Simulation summary

Calculations on BaLuScO4 in Cmcm with HSE yield a calculated band gap of 5.05 eV. Calculations on UCo2B2 in I4/mmm (spin-paired calculation) with r²SCAN yield a volume of 11.0 Å³ per atom. Calculations on NbMo2N2 in P6_3/mmc (spin-paired calculation) with r²SCAN yield a bulk modulus of 328 GPa. Calculations on NaF in Pm-3m with HSE yield a net magnetic moment of 0.00 μB per atom. With r2SCAN+rVV10, we obtain for cesium auride in Fm-3m a formation energy of -0.21 eV per atom. With r2SCAN+rVV10, we obtain for Tl2Mg3Te4 in P42/nnm a density of 5.57 g/cm³, an energy above competing phases of 68 meV/atom and a cohesive energy of 2.97 eV/atom. Calculations on La2TaSbO8 in P-1 with HSE yield a calculated least direct gap of 5.14 eV and a density of 7.25 g/cm³. Calculations on As2Se2S in Cm with HSE06+D3 yield a formation energy of -0.09 eV per atom. Calculations on K2HfS3 in C2/m (gap: HSE06, wavelength: 589, thickness: 500) with an independent-particle absorption spectrum (r2SCAN, shifted to HSE06's gap) yield a calculated height of the onset of absorption above the band gap of 0.18 eV, a refractive index at 589 nm of 2.35 and a birefringence at 589 nm of 0.108. Calculations on potassium ferrate(V) in I-42m with r²SCAN (remark: the crystal is unstable) yield an energy to give off O2 of 0.93 eV per molecule. Calculations on Cs2CdPdF6 in Fm-3m with r²SCAN yield a calculated least direct gap of 1.83 eV. With r²SCAN, we obtain for potassium dichloroiodate in Amm2 a density of 2.52 g/cm³, an energy above competing phases of 57 meV/atom and a cohesive energy of 2.38 eV/atom. Calculations on CCPS in Cc with GGA-PBE yield a net magnetic moment of 0.00 μB per atom. With r2SCAN+U, we obtain for CeCrOsO6 in P312 a largest atomic moment of 2.36 μB, a magnetisation of 0.00 T and a lead of parallel spins over the best other order of -37 meV per magnetic atom. Calculations on La2NiO4 in Cmce with r2SCAN+U yield a density of 6.96 g/cm³ and an energy above competing phases of 10 meV/atom. As measured, La2NiO4 (Fmmm) has a density of 7.02 g/cm³ (powder, 298 K, from literature cell parameters, X-ray density). Calculations on BaHg2Sn2 in C2/m with r²SCAN yield a formation energy of -0.47 eV per atom. Calculations on NdRu3Si2 in P6/mmm with r²SCAN yield a volume of 16.4 Å³ per atom. With an optimally tuned hybrid (PBE-based), we obtain for rubidium stannate in Cmcm a tuned share of exact exchange at short range of 26.0 % and a spread of the Wannier function that it's tuned on of 1.17 Å². With r2SCAN+rVV10, we obtain for copper manganese tin selenide in I-4 a largest atomic moment of 4.22 μB, a magnetisation of 0.00 T and a lead of parallel spins over the best other order of -11 meV per magnetic atom. Calculations on K4SnO4 in P-1 with GGA-PBE yield a volume of 21.0 Å³ per atom. Experiment gives K4SnO4 (P-1) a volume of 19.83 Å³/atom (diffraction). With GGA-PBE, we obtain for LaMgIrSi2 in I4/mmm a calculated band gap of 0.00 eV. Calculations on Li5Fe3F12 in P1 with r2SCAN+U (remark: the magnetic order is undecided) yield a net magnetic moment of 0.15 μB per atom. Calculations on LiBe3F7 in R3 with GGA-PBE yield a volume of 10.3 Å³ per atom. Calculations on As2SeS2 in C2 with r2SCAN+rVV10 yield a net magnetic moment of 0.00 μB per atom.